[r²SCAN+rVV10] Cs2MoBr6 (I4/mmm): average volume per atom = 34 Å³/atom
[r2SCAN] RuVO4 (Cc): average volume per atom = 10 Å³/atom
[r2SCAN] BaMnSn (P4/nmm): average volume per atom = 31 Å³/atom
[PBE0] LiBaF3 (Pm-3m): average volume per atom = 13 Å³/atom
[optB86b-vdW] delta-AlO(OH) (Pmn21): average volume per atom = 7 Å³/atom; vs lab value: volume 7.05 Å³/atom (diffraction)
[r²SCAN+rVV10] La2PI (P63/mmc): average volume per atom = 31 Å³/atom
[r2SCAN] Eu2Pd5Cu (P4/mmm): average volume per atom = 18 Å³/atom
[HSE06] PbPtO4 (P21/m): average volume per atom = 13 Å³/atom
[r²SCAN+rVV10] Rb3Y3Te2S4 (P-3m1): average volume per atom = 30 Å³/atom
[r²SCAN+rVV10] Mg5ZnAs4 (P3m1): average volume per atom = 20 Å³/atom
[r2SCAN] Ba2SrWO6 (C2/m): average volume per atom = 16 Å³/atom
[r2SCAN] HoAu2 (I4/mmm): average volume per atom = 20 Å³/atom; vs lab value: volume 20.15 Å³/atom (diffraction)
[r2SCAN] CsK3Br4 (P-6m2): average volume per atom = 50 Å³/atom
[PBE] CaAuSi (Imm2): average volume per atom = 20 Å³/atom
[PBE] CaIr2Ge2 (I4/mmm): average volume per atom = 18 Å³/atom
[r2SCAN] Sr2CaAs2 (P21/m): average volume per atom = 32 Å³/atom
[rev-vdW-DF2] RbAuO (I4/mmm): average volume per atom = 24 Å³/atom
[r2SCAN] spinel MgMn2O4 (I41/amd): average volume per atom = 11 Å³/atom; vs lab value: volume 10.88 Å³/atom (diffraction)
[r2SCAN] CaCeRhAs2 (P63mc): average volume per atom = 23 Å³/atom
[r2SCAN] Hf3Pd2CuAl3 (P-62m): average volume per atom = 17 Å³/atom
[r2SCAN] BaTe2 (C2/c): average volume per atom = 42 Å³/atom
[r²SCAN+rVV10] Rb2K2PtSe5 (Pmma): average volume per atom = 29 Å³/atom
[r2SCAN] W4FeNiB4 (P4/mnc): average volume per atom = 10 Å³/atom
[PBE] TaMnCo2As2 (P-4m2): average volume per atom = 15 Å³/atom
[r2SCAN] Lu2HfO4S (Amm2): average volume per atom = 14 Å³/atom
[r2SCAN] Mg7Sn2S11 (Immm): average volume per atom = 21 Å³/atom
[r²SCAN+D4] CNSeI (P21): average volume per atom = 27 Å³/atom
[r2SCAN] Li6Zn4O7 (R3): average volume per atom = 10 Å³/atom
[PBE] Bi2O3 (C2/c): average volume per atom = 17 Å³/atom; vs lab value: Bi2O3 (P-421c): volume 16.88 Å³/atom (diffraction)
[r2SCAN] skutterudite LaOs4P12: average volume per atom = 16 Å³/atom
[r2SCAN] LuHfTaO6 (C2/c): average volume per atom = 12 Å³/atom
[r2SCAN] Ir2TaSi (Pnma): average volume per atom = 15 Å³/atom